Simulation summary

- Mn2Cu3 (space group C2/m, #12), (100) facet, 7.3 Å thin film: DFT-PBEsol net spin moment 1.48 μB/atom
- GaAlNAs (space group R3m, #160): PET-OMat-S (machine-learned potential) volume 16.5 Å³/atom
- CdZnSSe (space group P3m1, #156), neutral selenium-on-sulfur antisite (Se_S) (next to 4 Zn), simulation box of 32 atoms: DFT-PBE average displacement of first-nearest-neighbor atoms away from the defect site 0.078 Å, maximum atomic displacement in the host lattice 0.092 Å
- CaAg (space group Cmcm), (100) surface, 8.2 Å film: DFT-PBE D(E) averaged from about 0.2 eV below to about 0.2 eV above EF 0.630 states/eV per atom
- Sn4GeS3Te2 (space group R3m), (010) surface, 6.2 Å film: DFT-PBEsol IP 4.60 eV
- SiO2 (space group I41/amd): DFT-PBEsol calculated electronic band gap 5.87 eV [experimental value: SiO2 (phase not stated): band gap = 9.0 eV (indirect)]
- YTaBr8 (space group P2, #3): HSE06@PBE calculated electronic band gap 2.74 eV
- Li2NbBiO6 (space group R-3, #148): DFT-PBE hole effective mass mh* harmonically averaged over directions 2.230 m0, Hill-averaged shear modulus GH 74.20 GPa, VRH-averaged elastic modulus E 184.2 GPa, elastic constant C11 217.2 GPa, elastic constant C12 53.08 GPa
- Cr3TaCN3 (space group P3m1, #156), boron dopant on a carbon site (B_C), substitution level 1/4: DFT-PBEsol a-axis length 2.763 Å, cell length c 10.62 Å, average nearest-neighbor distance at the 6-coordinate dopant site 2.172 Å, volume change per atom 0.572 %
- Ag2CuAl2 (space group Immm, #71): AM05 volume 15.2 Å³/atom
- VSeO4 (space group P21/c): DFT-PBEsol maximum local spin moment 0.646 μB
- orthorhombic BaCl2 (space group Pnma), (010) surface, 7.0 Å film: DFT-r2SCAN avg. NN distance rNN 3.020 Å, slab thickness d between the centres of the outermost atoms 6.262 Å, shortest interatomic distance 2.973 Å
- TiTaAl6 (space group Cmmm), neutral Ti vacancy, 32-atom cell, from the pure elements: DFT-r2SCAN ΔEf 2.45 eV
- rutile titanium(IV) oxide, (001) facet, 4.4 Å thin film: DFT-PBEsol avg. NN distance rNN 1.861 Å, slab thickness d between the centres of the outermost atoms 2.852 Å, shortest interatomic distance 1.843 Å
- PbBi (space group P4/mmm), (110) surface, 10.0 Å film: r²SCAN+SOC surface formation energy 0.30 J m⁻²
- Pb4S2SeTe (space group C2/m, #12), (100) facet, 21.1 Å thin film: PW91 IP 5.05 eV
- Heusler NbRu2Al, neutral missing niobium atom (v_Nb), 32-atom supercell, referenced to the pure elements: PET-OMAD-S (machine-learned potential) ΔEf 3.93 eV
- HfSnGeSiO8 (space group P-1, #2): DFT-PBE calculated density 6.783 g/cm3, avg. NN distance rNN 1.880 Å, a-axis length 4.623 Å, cell length b 5.507 Å, cell length c 5.511 Å, mean nearest-neighbour (NN) distance of tin for a coordination number of 6 2.077 Å
- chalcopyrite-type zinc germanium diphosphide: PET-OMat-S (machine-learned potential) volume 20.5 Å³/atom [experimental value: volume = 20.05 Å³/atom (diffraction)]
- alpha-Al2O3 (space group R-3c), (10-11) surface, 9.9 Å film: DFT-PBE E_vac − E_CBM 3.45 eV [experimental value: Al2O3 (phase not stated): electron affinity = 1.92 eV]
- Hf2Ni8As3P (space group Amm2, #38): PET-OMat-S (machine-learned potential) volume 13.0 Å³/atom
- InGa2AlO6 (space group Cm, #8): DFT-PBE E_f -2.03 eV/atom
- GeS2 (space group P42/nmc), neutral O interstitial, 24-atom cell: PBE+D3(BJ) maximum atomic displacement in the host lattice 0.607 Å
- KNbO3 (space group Pm), Hf substituting for Nb, under +2.25% of biaxial strain in the (001) plane, 1 in 6: DFT (LDA) a-axis length 3.929 Å, cell length b 4.036 Å, cell length c 4.036 Å, average nearest-neighbor distance at the 6-coordinate dopant site 2.074 Å, volume change per atom 1.042 %